First-principles data

Experimentally, unstrained SiO2 (P6222) has a volume of 13.23 Å³/atom (diffraction). According to rigid-ion Morse (force field), SiO2 in P6222 (-1.2% biaxial strain in the (10-10) plane) has a volume of 13.7 A^3/atom.
According to EAM (force field), TiCu3Al8 in C222, #21 (remark: doubtful: it relaxed to a cell whose proportions differ from the given one's by over 8%) has a volume of 16.8 A^3/atom.
According to HSE06@PBE, In2Ga2SSe3 in P3m1 has a computed minimum direct band gap of 1.092 eV.
According to DFT-PBE, HfZrSnGeO8 in Pm has an electron effective mass m* of 0.39 mₑ.
As measured, unstrained CaTiO3 (perovskite, Pnma) has a band gap of 3.5 eV (approximate). At the GW (G0W0 from LDA) level, CaTiO3 in Pm-3m (on the lattice of CaZrO3) shows a computed band gap of 2.77 eV.
According to rev-vdW-DF2, BeGeCTe in R3m, #160 has an E_form of 0.64 eV/atom.
According to PET-OMat-S (machine-learned potential), Mn2Co2N in P4/mmm has a lowest zone-centre optic mode frequency (negative when imaginary) of 114.5 1/cm.
At the PET-OMat-S (machine-learned potential) level, TaVCN in P3m1 (+1.5% biaxial strain in the (10-10) plane) shows a volume of 10.3 A^3/atom.
At the DFT (LDA) level, TaNbO5 in I4mm, #107 (remark: doubtful: it includes the strain energy of another functional's geometry) shows an E_form of -2.91 eV/atom.
Measurements on ZnSe (F-43m) find a shear modulus of 28.5 GPa (polycrystal) and a Young's modulus of 69 GPa. At the PET-OMat-S (machine-learned potential) level, ZnSe in P42/mnm shows a G_Hill of 19.42 GPa, an E_Hill of 51.76 GPa, an elastic stiffness constant C11 of 67.80 GPa, an elastic stiffness constant C12 of 42.38 GPa, an elastic stiffness constant C13 of 36.52 GPa and an elastic stiffness constant C33 of 103.0 GPa.
At the rev-vdW-DF2 level, Na3BN2 in P2_1/c, #14 shows an electron effective mass m* of 0.45 mₑ.
At the DFT-PBE level, Ni2In3 in P-3m1, #164 (-2% biaxial strain parallel to (0001)) shows a lowest zone-centre optic mode frequency (negative when imaginary) of 110.2 1/cm.